SrLiSbTe3 (No. 11) by PET-OMAD-S (machine-learned potential) -> formation energy -0.8 eV/atom
M'-yttrium tantalate by DFT-HSE06 -> formation energy -3.4 eV/atom; vs measured: formation enthalpy = -2067 kJ/mol, or -3.571 eV/atom (M' monoclinic, powder, 298 K, oxide melt solution calorimetry with literature oxide enthalpies)
Ti2PdIrSiGe (No. 6), 1/1 superlattice by DFT-HSE06 -> formation energy -0.9 eV/atom
ZnCoPd6 (No. 187), 1/1 superlattice by DFT-HSE06 (remark: doubtful: it includes the strain energy of another functional's geometry) -> formation energy -0.3 eV/atom
InSb2 (No. 191) by DFT-r2SCAN -> formation energy 0.2 eV/atom
Lu2NAs (No. 166) by DFT-PBEsol -> formation energy -1.5 eV/atom
ordered PbSi2.5Ge2.5 (No. 2), 2/2 superlattice by DFT-r2SCAN -> formation energy 0.2 eV/atom
NbRuCoPt (Pmmm) by DFT-HSE06 (remark: doubtful: it includes the strain energy of another functional's geometry) -> formation energy -0.3 eV/atom
Sr2HgSn (No. 123) by DFT-PBEsol -> formation energy -0.6 eV/atom
Pd2B (No. 140) by DFT-PBEsol -> formation energy -0.1 eV/atom
ordered AgZn0.5Cd0.5In0.5Ga0.5 (No. 6), 2/2 superlattice by DFT-PBEsol (remark: doubtful: the cells may differ in a second way, such as a distortion that only some of them made, so their differences needn't come from the stated change) -> formation energy 0.0 eV/atom
Ti2Mo2S5Se3 (Cm) by GAM (remark: doubtful: it includes the strain energy of another functional's geometry) -> formation energy -0.4 eV/atom
LaYAu2O4 (No. 164), 1/1 superlattice by DFT (LDA) (remark: doubtful: it includes the strain energy of another functional's geometry) -> formation energy -2.4 eV/atom
ordered Ba0.5Sr0.5ZrAs2 (No. 187), 1/1 superlattice by SevenNet-0 (machine-learned potential) -> formation energy -1.1 eV/atom
Pd4AgAuSn2 (No. 123), 1/1 superlattice by DFT-r2SCAN -> formation energy -0.4 eV/atom
Ir2Co3Ni3 (No. 25), 1/1 superlattice by DFT-HSE06 (remark: doubtful: it includes the strain energy of another functional's geometry) -> formation energy -0.1 eV/atom
Y4GePTe2 (No. 65) by r2SCAN+SOC (remark: doubtful: it includes the strain energy of another functional's geometry) -> formation energy -1.5 eV/atom
SrCaAgMg (No. 2), 2/2 superlattice by PET-MAD-S 1.6 (machine-learned potential) (remark: doubtful: it relaxed to a cell whose proportions differ from the given one's by over 8%) -> formation energy -0.1 eV/atom
CdHgMg4S2Te3Se (No. 8), 2/2 superlattice by DFT-r2SCAN -> formation energy -1.0 eV/atom
Nb2Co2Ga (P4/mbm) by DFT-PBEsol -> formation energy -0.3 eV/atom
CsRb2Au3As2 (No. 166) by DFT-HSE06 -> formation energy -0.6 eV/atom
ordered ZrCuSi0.5Ge0.5P (No. 115), 1/1 superlattice by DFT-HSE06 (remark: doubtful: it includes the strain energy of another functional's geometry) -> formation energy -0.8 eV/atom
TaPt2Ni (No. 139) by DFT-PBEsol -> formation energy -0.7 eV/atom
V4C2SnGe (P-6m2), 1 + 1 superlattice by optB88-vdW (remark: doubtful: it includes the strain energy of another functional's geometry) -> formation energy -0.4 eV/atom